DFT results

crystal & symmetry & system & functional & remark & result & measured \\
\hline
SnHfSe$_4$ & P2/m & 2D sheet, 1-layer & PBE+D3(BJ) & - & work function 5.77 eV & - \\
delafossite AgInO2 & R-3m & - & DFT-r2SCAN & - & cell volume per atom 14.8 Å^3/atom & volume 14.63 Å³/atom (diffraction) \\
hydrophilite (calcium dichloride) & - & (010) surface plane, 16.0 Å thick layer & DFT-r2SCAN & - & surface energy per unit area 0.32 J m-2 & - \\
LuYAl2O6 & Imm2 & Zr substituting for Lu, 1 in 4 & HSE06@PBE & - & calculated largest eigenvalue gap in the neighborhood of the Fermi level 4.824 eV; calculated electronic gap between occupied and empty levels 1.441 eV; net spin magnetisation per cell 1 μ_B; max. atomic spin moment m$_s$ 0.556 μ_B & - \\
ordered Mg$_{0.5}$Cd$_{0.5}$Ag(110) surface & Fm-3m & 9.3 Å thick layer & LDA (VWN) & doubtful & density of states within about 0.2 eV of the Fermi energy 0.370 states/eV per atom & - \\
ordered HgS$_{0.5}$Te$_{0.5}$ & R3m & Sb$_{Te}$ defect, 1 out of 7 & DFT-PBEsol & - & ΔE$_{sub}$ 0.76 eV & - \\
SrScB4C4 & P4/m & Nb substituting for Sc, 1 in 4 & DFT-PBEsol & - & a-axis lattice constant 5.339 Å; c-axis length 3.525 Å; ⟨d⟩ from the doped site to its 16 NNs 2.644 Å; relative change in volume per atom -1.255 % & - \\
ordered Al$_{0.25}$Ga$_{0.75}$N(010) surface & Cm & 8.0 Å thick layer & DFT-PBE & - & valence band maximum below the vacuum level 5.74 eV & - \\
AlGa$_3$InPAs$_4$ & Cm & - & PET-OMat-S (machine-learned potential) & - & cell volume per atom 24.2 Å^3/atom & - \\
SnGe & R-3m & (0001) surface, 7.2 Å film, hydrogen-capped & DFT (LDA) & - & γ (relative to bulk and molecular H$_2$) 0.291 J m-2 & - \\
TaTi$_2$LaO$_8$(100) surface & I-4m2 & 10.6 Å thick layer & DFT-r2SCAN & - & valence band maximum below the vacuum level 6.99 eV & - \\
VNbC & P2$_1$/m & - & SevenNet-0 (machine-learned potential) & without LO-TO splitting & highest optical phonon frequency at Γ 605 cm⁻¹ & - \\
ordered NiGe$_{0.5}$Si$_{0.5}$(010) surface & Pmc2$_1$ & 16.9 Å thick layer & DFT-PBEsol & - & surface energy per unit area 2.22 J m-2 & - \\
Ga$_6$P$_2$NAs$_3$ & P31m & - & DFT-PBEsol & - & calculated band gap 0.00 eV & - \\
HfZrO4 & P21/m & (010) surface, 7.2 Å film & HSE06@PBE & - & calculated band gap 5.51 eV & - \\
ilmenite sodium metaniobate & - & - & HSE06@PBE & - & calculated band gap 6.13 eV & NaNbO3 (Pbcm): band gap 3.48 eV \\
W$_2$NbCN$_2$ & C2 & N$_{i}^{×}$ defect, 24-site supercell, all Δμ = 0 relative to the elemental phases & optB88-vdW & doubtful: it includes the strain energy of another functional's geometry & defect formation enthalpy ΔH$_f$ 5.05 eV & - \\
MoW$_2$N$_3$ & P-6m2 & C$_{N}$ defect (next to 6 W), doped at 1 in 12, biaxially strained by +2% in the (0001) plane & DFT-PBEsol & - & density of states within about 0.4 eV of the Fermi energy 0.514 states/eV per atom & - \\
ZnHgSSe & Pmm2 & P$_{Se}$ defect, 1 out of 8 & DFT-PBEsol & - & calculated electronic gap between occupied and empty levels 0.000 eV & - \\
NaAgP$_4$Bi$_2$Se$_{12}$ & P1 & - & optB88-vdW & doubtful: it includes the strain energy of another functional's geometry & excess enthalpy over a mechanical mixture of P21 NaP$_2$BiSe$_6$ and P21 AgP$_2$BiSe$_6$ 1.103 meV/atom & - \\
VSe2 & P-3m1 & - & HSE03 & not the ground state & max. atomic spin moment m$_s$ 1.377 μ_B & - \\
MgZn4S5 & I-4 & (100) surface, 12.8 Å film & DFT-PBEsol & - & surface energy per unit area 1.00 J m-2 & - \\
B20 RuGe(001) surface & P2$_1$3 & 4.8 Å thick layer & DFT-PBE & - & calculated band gap 0.00 eV & bulk RuGe (B20 cubic, P213): band gap 0.15 eV (ceramic, electrical resistivity) \\
Hf8AlGe3 & P422 & - & PET-OMat-S (machine-learned potential) & - & compression modulus 127 GPa & - \\